Calculated properties

Within r2SCAN+rVV10, the (110) surface of Zn3Ta2O8 [C2/c] is found to have an E_vac − E_CBM (semilocal DFT) of 3.47 eV and an ionization potential (semilocal DFT) of 7.72 eV.
A (10-1)-oriented surface of CuNbTe2 [P21/m] was studied in r2SCAN, where its surface energy γ equals 0.20 J m-2.
Within r2SCAN+rVV10, Ce4OsIr [C2/c] is found to have a ρ_calc of 10.61 g/cc, a formation energy ΔEcp relative to the most competing phases of 26 meV/atom, a crystal binding energy relative to isolated atoms of 5.94 eV/atom and a total density of states (TDOS) at EF of 1.88 per eV per atom.
A (11-20)-oriented surface of Cs6SI4 [R-3c] was studied in r2SCAN+rVV10, where its surface energy γ equals 0.15 J m-2.
Within r2SCAN, Co23Rh24PtAs24 [Pm] (remark: the magnetic order is undecided) is found to have a largest atomic magnetic moment of 0.97 μB, a magnetic polarization J of 0.24 T, an absolute DOS spin polarization at EF of 50 % and an energy advantage of parallel spin alignment over the best alternative arrangement of 3 meV per magnetic atom.
Cu4O(AsO4)2 [P21/c] was studied in r2SCAN, where its total magnetic moment per atom equals 0.00 Bohr magnetons per atom.
tristrontium magnesium disilicate [C2/c] was studied in DD-r2SCANH with spin-orbit coupling, where its calculated VBM–CBM gap equals 8.45 eV. Experimentally, Sr3MgSi2O8 (monoclinic P21/a, P21/c) has a band gap of 5.96 eV (powder, diffuse reflectance spectroscopy).
The (120) surface of Nb3Ge [P42/n] was studied in r2SCAN, where its surface energy γ equals 2.19 J m-2.